Task: estimate the BEEF-vdW result for Heusler Ni2NbGa (space group Fm-3m).
Answer: volume per atom 13.6 Å³/atom

Q: What does SCAN give for Ba5In4Te4S7 (space group Imm2)?
A: The enthalpy of formation is -1.53 eV atom⁻¹.

In the lab, CuInSe2 (I-42d) shows a bulk modulus of 62 GPa (chalcopyrite).
Task: estimate the r2SCAN+rVV10 result for chalcopyrite CuInSe2 (space group I-42d).
Answer: bulk elastic modulus 65 GPa

Q: What does B3LYP give for Na2Ti2As2O (space group I4/mmm)?
A: The volume per atom is 18.4 Å³/atom.

Task: estimate the rVV10 result for Tl2TeI6 (space group P21/c).
Answer: enthalpy of formation -0.37 eV atom⁻¹

Experiment gives Li2S (Fm-3m) a volume of 15.62 Å³/atom (diffraction).
Q: What does PET-MAD (a learned potential that was trained on r2SCAN), at its own relaxed structure and not DFT's give for antifluorite Li2S (space group Fm-3m)?
A: The volume per atom is 15.3 Å³/atom.

Task: estimate the HSEsol result for CeOs4P12 (space group Im-3).
Answer: Ce spin magnetic moment ms 0.87 μ_B

As measured, Mn2VGa (Fm-3m) has a saturation moment per atom of 0.47 μB (polycrystal, 5 K, magnetometry).
Q: What does DFT (LDA) give for Heusler Mn2VGa?
A: The net spin moment is 0.46 Bohr magnetons per atom.

Task: estimate the DFT-PBEsol result for IrSi3 (space group P63mc).
Answer: net spin moment 0.00 Bohr magnetons per atom

When BaFe12O19 (P63/mmc) is measured, the ordered moment is 4.27 μB (single crystal, for Fe, 4 K, single-crystal neutron diffraction).
Q: What does r2SCAN0 give for BaFe12O19 (space group P63/mmc)?
A: The Fe spin magnetic moment ms is 4.07 μ_B and the O spin magnetic moment ms is 0.38 μ_B.

As measured, AgF (Fm-3m) has a = 4.93 Å (NaCl type).
Q: What does r2SCAN+rVV10 give for NaCl-type AgF?
A: The unit cell dimension a is 4.885 Å.

Experiment gives FeWO4 (P2/c) a = 4.742, b = 5.722, c = 4.971 Å (synchrotron powder XRD, on the paper's own axes).
Q: What does DFT-r2SCAN give for ferberite (FeWO4)?
A: The unit cell dimension a is 4.687 Å, the b-axis length is 5.703 Å, the lattice constant c is 4.948 Å and the lattice angle β is 89.46 deg.

Experiment gives Na2O (Fm-3m) a cohesive energy of 881 kJ/mol, or 3.04 eV per atom (atomization energy of the solid, per formula unit).
Q: What does AFQMC give for Na2O (space group Fm-3m) (on the r2SCAN structure)?
A: The cohesive energy E_coh is 3.06 eV atom⁻¹.

Task: estimate the DFT (LDA) result for LaNi (space group Cmcm).
Answer: volume per atom 20.9 Å³/atom

As measured, ZnSiAs2 (I-42d) has an electronic permittivity of 10.475 (along c).
Task: estimate the revPBE+D3 result for chalcopyrite ZnSiAs2.
Answer: high-frequency dielectric constant 12.2

Experiment gives SnO (P4/nmm) a formation enthalpy of -286 kJ/mol, or -1.48 eV/atom (tetragonal).
Task: estimate the BLYP result for alpha-SnO (remark: it relaxed far from the starting structure).
Answer: enthalpy of formation -1.30 eV atom⁻¹